Computed values

## CsCl-type potassium chloride (110) surface, 10.6 Å film
PBE0@PBE results
ionization potential: 7.0 eV
observed: KCl (phase not stated): ionisation energy 8.6 eV (valence band below vacuum level, electron absorption)

## LaBN₂ in No. 2, S substituting for N (S_N) (site 5 of 6), 1 in 12
PBEsol results
substitution energy: 1.7 eV

## ordered Si₂.₅Ge₀.₅N₄ in No. 9, Ga substituting for Si (Ga_Si) (site 2 of 5), 1 in 10
PW91 results
remark: doubtful: the moment doesn't fit the electron count, so bands are partly filled on this k-mesh
net spin moment of the cell: 0.500 μB
largest spin moment on one atom: 0.090 μB

## BiSbSeTe₂, neutral Se vacancy defect (Vac_Se) in a sheet, 35-atom cell
PBE results
calculated widest gap near the Fermi level: 0.528 eV
calculated gap between filled and empty levels: 0.528 eV

## Cu2Ag4GaSn in Amm2
PET-OMat-S (machine-learned potential) results
formation energy: 0.0 eV per atom

## Sc₂InN₃ in No. 164, S substituting for N (S_N) (next to 3 In and 3 Sc), 1 in 12
PBE results
lattice constant a: 3.288 Å
lattice constant c: 8.031 Å
mean distance from the doped site to its 6 nearest neighbours: 2.481 Å
change in volume per atom: 4.485 %

## gamma''-Ni₃Nb (100) surface, 5.5 Å film
PBEsol results
remark: doubtful: it includes the strain energy of another functional's geometry
surface energy: 2.9 J/m²

## CaBi₂, slab model of the (001) surface, about 9 Å thick, with Sr for the outermost Ca
r2SCAN results
remark: doubtful
density of states within about 0.2 eV of the Fermi level: 0.401 states/eV per atom

## GaAlBAs₃ (112̄0) surface in No. 156, 3.8 Å film
HSE06@PBE results
calculated smallest direct gap: 2.364 eV

## Al5InGa2N8 in Cm
PBEsol results
volume: 11 Å³ per atom

## SnGeSi in No. 25, In substituting for Sn (In_Sn) (site 3 of 4), 25% In
PBEsol results
density of states within about 0.4 eV of the Fermi level: 0.139 states/eV per atom

## 4H-Ag in P63/mmc, (0001) surface, 12.1 Å film
PBEsol results
density of states within about 0.2 eV of the Fermi level: 0.283 states/eV per atom

## CdHgZn₃S₅ in No. 160
PBEsol results
calculated smallest direct gap: 0.717 eV

## LaGa₂ in No. 191, neutral N interstitial defect (Nᵢ), 24-atom cell, Ga-rich
LDA results
remark: doubtful: it includes the strain energy of another functional's geometry
formation energy: -1.2 eV

## ordered GaAs₀.₄Sb₀.₆ in No. 160, Ge substituting for Ga (Ge_Ga) (site 4 of 5), 20% Ge
r2SCAN results
density of states within about 0.4 eV of the Fermi level: 0.257 states/eV per atom

## δ-tungsten mononitride in No. 187, O substituting for N (O_N), under +0.8% of biaxial strain in the (0001) plane, 5.56% O
LDA results
density of states within about 0.4 eV of the Fermi level: 0.440 states/eV per atom

## Sc₂GaN₃ (101̄0) surface in No. 164, 5.5 Å film
PBEsol results
remark: doubtful: it includes the strain energy of another functional's geometry
surface energy: 2.3 J/m²

## tetragonal diiron arsenide (100) surface, 3.7 Å film
r2SCAN results
work function: 4.7 eV

## CdI2-type iron(II) bromide in No. 164
LDA results
volume: 22 Å³ per atom
observed: volume 25.63 Å³/atom (293 K, diffraction)

## A15 niobium-germanium
r2SCAN results
remark: doubtful: the average over energy may be far from the value at the Fermi level itself, and can even change the other way
density of states within about 0.4 eV of the Fermi level: 0.979 states/eV per atom

## CoAg₃ in No. 221
PBE results
remark: not the ground state
volume: 16 Å³ per atom

## scandium aluminate in No. 155, Zn substituting for Al (Zn_Al), 1 in 8
PBEsol results
net spin moment of the cell: 0.998 μB
largest spin moment on one atom: 0.098 μB

## ordered InP₀.₆Sb₀.₄ in No. 160
PBEsol results
formation energy: -0.1 eV per atom

## Mn₂AlAs (100) surface in No. 4, 9.4 Å film
PBE results
net magnetic moment: 1.1 μB per atom

## rock-salt calcium selenide (001) surface, 17.9 Å film
BLYP results
remark: doubtful: it includes the strain energy of another functional's geometry
surface energy: 0.3 J/m²

## TaVO₅ (100) surface in No. 31, 7.5 Å film
PBE results
ionization potential: 6.8 eV

## Mg₃Cd₄ in No. 12
LDA results
mean distance from Cd to its 12 nearest neighbours: 3.053 Å

## HfSi₃O₈ in No. 10, N substituting for O (N_O) (site 2 of 4), 12.5% N
PBEsol results
net spin moment of the cell: 1 μB
largest spin moment on one atom: 0.365 μB

## InGa₃AlAs₅ in No. 8, neutral interstitial Ga (Gaᵢ), 30-atom cell
PBE results
calculated gap between filled and empty levels: 0.000 eV

## HgZnSSe in P3m1, (11-20) surface, 6.1 Å film
HSE06 results
ionization potential: 6.3 eV

## MgPbO₂ (100) surface in No. 129, 4.0 Å film
PBE+D3(BJ) results
calculated smallest direct gap: 1.856 eV

## half-Heusler TiPtGe in No. 216
PBE results
lattice constant a: 5.988 Å
density: 9.763 g/cm³
mean distance to the nearest neighbour: 2.593 Å
shortest distance between two atoms: 2.593 Å
observed: a = 5.935 Å (powder, diffraction)